Benchmark for bytízite (Cu3SbSe3)

Volume: calculated: GGA-PBE 21.31 Å³/atom; HSEsol 20.23 Å³/atom; SCAN 20.54 Å³/atom; DFT-LDA 19.3 Å³/atom; HSE 21.22 Å³/atom; GGA-PBEsol 19.93 Å³/atom; OFR2 20.12 Å³/atom; AM05 20.13 Å³/atom; MS2 20.15 Å³/atom; r²SCAN+D3 20.19 Å³/atom; PBE0 21.18 Å³/atom; r²SCAN+D4 20.36 Å³/atom; BEEF-vdW 22.16 Å³/atom; r²SCAN 20.73 Å³/atom | expt.: 20.70 Å³/atom (diffraction)
Band gap: calculated: CAM-B3LYP, on the r²SCAN structure 3.82 eV; GGA-PBE 0.51 eV; DFT-LDA 0.38 eV; PBE0, on the r²SCAN structure 1.96 eV; r²SCAN+rVV10, corrected for spin-orbit coupling 0.66 eV; GLLB-SC, on the r²SCAN structure 1.49 eV; mBJ, on the r²SCAN structure 0.74 eV; r²SCANh, on the r²SCAN structure 1.26 eV; r²SCAN's gap plus its shift to 300 K, by r²SCAN's harmonic phonons, and in part a learned potential's expansion of a structure that it relaxed and DFT didn't, on the r²SCAN structure 0.63 eV; PBE0 2.16 eV; HSE 1.32 eV; DD-RSH-CAM with spin-orbit coupling, on the r²SCAN structure 1.52 eV; r²SCAN 0.73 eV; r²SCAN+D4 0.71 eV | expt.: 0.95 eV (optical gap, roughly, from a Tauc plot for an indirect gap, at room temperature, by optical absorption, on a powder)
Formation energy: calculated: GGA-PBE -0.13 eV/atom; rVV10 -0.098 eV/atom; r²SCAN+rVV10 -0.172 eV/atom; HSE06, corrected for spin-orbit coupling -0.264 eV/atom; r²SCAN+D4 -0.171 eV/atom; vdW-DF3-opt2 -0.122 eV/atom; r²SCANh -0.238 eV/atom; vdW-DF2 -0.163 eV/atom; DFT-LDA -0.11 eV/atom; r²SCAN -0.18 eV/atom; GGA-PBEsol -0.119 eV/atom; PBE0 -0.278 eV/atom; vdW-DF-cx -0.105 eV/atom; HSE -0.268 eV/atom | expt.: -164 kJ/mol, or -0.2428 eV/atom (formation enthalpy, powder, 298 K, EMF); -164 kJ/mol, or -0.243 eV per atom (formation enthalpy, at 298 K, by electromotive force measurements)